Simulation summary

We ran HSEsol on Li6CoCl8 [Fm-3m, no. 225] and found that its maximum atom-resolved spin moment is 2.643 Bohr magnetons.

We ran HSE06@PBE on ReAg2Cl6 [R-3, no. 148] ((0001) biaxial strain, ε∥ = -2.4%, ε⊥ = 0) and found that its maximum atom-resolved spin moment is 2.122 Bohr magnetons.

When Sr2FeWO6 [P21/c] is calculated with PBE+U, the maximum atom-resolved spin moment is 3.740 Bohr magnetons. In the lab, it shows an ordered moment of 3.86 μB (for Fe, 10 K, neutron powder diffraction).

When fresnoite-type Na2VP2O8 is calculated with r2SCAN, the maximum atom-resolved spin moment is 1.050 Bohr magnetons.

We ran r2SCAN on Cs2Rb2Mn2O5 [C2/c, no. 15] and found that its maximum atom-resolved spin moment is 3.670 Bohr magnetons.

When Li4TaCo3O8 [R-3m] (-4.5% uniaxial strain along [0001], other dimensions held) is calculated with RPBE, the maximum atom-resolved spin moment is 2.673 Bohr magnetons.

We ran vdW-DF-cx on TaMoO4 [P2_1/c, no. 14] and found that its maximum atom-resolved spin moment is 2.244 Bohr magnetons.

We ran PBE+U on Cs5KFe2O5 [Cm, no. 8] and found that its maximum atom-resolved spin moment is 3.660 Bohr magnetons.

When yttrium orthoferrite [R3c, no. 161] is calculated with revPBE, the maximum atom-resolved spin moment is 3.715 Bohr magnetons.

When Ba2TiMnO6 [P4/mmm, no. 123] (with the lattice vectors of Sr2TiMnO6) is calculated with RPBE, the maximum atom-resolved spin moment is 2.718 Bohr magnetons.

When Mo4AlS8 [F-43m, no. 216] (-0.75% isotropic strain within the (001) plane) is calculated with PBEsol, the maximum atom-resolved spin moment is 0.077 Bohr magnetons, the strain energy per atom is 1.236 meV atom⁻¹ and the direction-averaged in-plane stress σip (positive for tension) is -1.310 GPa.

When Mn3PtAs [P-4m2, no. 115] is calculated with PBEsol (remark: doubtful: two programs disagree under PBEsol), the maximum atom-resolved spin moment is 3.282 Bohr magnetons.

When In2FeF4 [I4/mmm] is calculated with HSE06, the maximum atom-resolved spin moment is 3.524 Bohr magnetons.

We ran PBE on CeAu4Si2 [Cmmm] (+1.5% biaxial strain in the (100) plane) and found that its maximum atom-resolved spin moment is 0.662 Bohr magnetons, its strain energy per atom is 4.519 meV atom⁻¹ and its direction-averaged in-plane stress σip (positive for tension) is 2.440 GPa.

We ran r2SCAN on a two-dimensional structure of manganese dibromide (under an in-plane biaxial strain of +1.5%) and found that its maximum atom-resolved spin moment is 4.538 Bohr magnetons, its strain energy per atom is 2.695 meV atom⁻¹ and its mean normal membrane stress (tension positive) is 0.647 N/m.

We ran PBE0 on Li7Mn4CoO12 [C2, no. 5] (+1% isotropic strain within the (001) plane) (remark: not the ground state) and found that its maximum atom-resolved spin moment is 3.707 Bohr magnetons.

We ran PBE+U on K3NaCo2F8 [P-3m1] and found that its maximum atom-resolved spin moment is 2.740 Bohr magnetons.

When Li2PdFeF7 [Imma, no. 74] is calculated with r2SCAN, the maximum atom-resolved spin moment is 4.260 Bohr magnetons.

We ran PBE on SbNi2AlO6 [R3, no. 146] (+1% isotropic strain within the (0001) plane) and found that its maximum atom-resolved spin moment is 1.480 Bohr magnetons, its strain energy per atom is 1.990 meV atom⁻¹ and its direction-averaged in-plane stress σip (positive for tension) is 3.355 GPa.

We ran PBEsol on VCr2O6 [P4_2/mnm, no. 136] and found that its maximum atom-resolved spin moment is 2.207 Bohr magnetons.

We ran PBE+U on Ba2SrCrO5 [I4/mcm, no. 140] and found that its maximum atom-resolved spin moment is 1.940 Bohr magnetons.

When Mg2Ni2OF6 [Fd-3m, no. 227] is calculated with PBE+U, the maximum atom-resolved spin moment is 1.830 Bohr magnetons.

We ran LDA on CeCu2SiGe [I4mm] and found that its maximum atom-resolved spin moment is 0.389 Bohr magnetons.

When Fe-microcline (KFeSi3O8) is calculated with PBE+U, the maximum atom-resolved spin moment is 4.280 Bohr magnetons.